Simulation summary

compound & symmetry & theory & result & experiment \\
\hline
CaV₄O₉ & P4/n & r2SCAN+U & crystal density 3.73 g/cm³; signed distance to the hull of all other phases (positive above) 8 meV/atom & - \\
Cs₂SiP₂ & Ibam & DFT (r2SCAN) & mean atomic volume 33.4 Å3/atom & volume 32.66 Å³/atom (diffraction) \\
SrMo₂O₄ & I4₁/amd & r2SCAN+U & bulk modulus B_0 133 GPa & - \\
ZnIn₂SiAs₄ & I4̄2m & hybrid DFT (HSE06) & calculated band gap E_g 1.10 eV & - \\